Computed values

Formula; Symmetry; Method; Mean atomic volume [Å3/atom]; expt.
gray tin (Sn); -; PET-OMAD-S (machine-learned potential); 34.8; volume 34.19 Å³/atom (diffraction)
Nb2WSi2; P4/mbm; DFT-PBEsol; 15.1; -
In2S3 (indium sulfide); Cm; rVV10; 23.6; In2S3 (R-3c): volume 21.83 Å³/atom (diffraction)
ZrTi4Co intermetallic; P4/mmm; SevenNet-l3i5 (machine-learned potential); 17.3; -
Sc2AsSe; R-3m; MACE-MPA-0 (machine-learned potential); 20.7; -
BaSrTe2 (barium strontium telluride); P4/mmm; DFT-HSE06; 40.8; -
Sr2PbF6 (strontium lead fluoride); Immm; PET-MAD-S 1.6 (machine-learned potential); 16.6; -
HfZr5N5 (hafnium zirconium nitride); C2/m; r2SCAN+SOC; 13.1; -
Rb2CuAuBr6 (rubidium copper gold bromide); I4/mmm; DFT-PBEsol; 30.0; -
Ra2PbTeO6; Fm-3m; DFT-r2SCAN; 16.8; -
MnSbTe; P21/c; PET-OMat-S (machine-learned potential); 21.4; -
CaMgSbI; R-3m; MACE-MPA-0+D3(BJ) (machine-learned potential); 32.9; -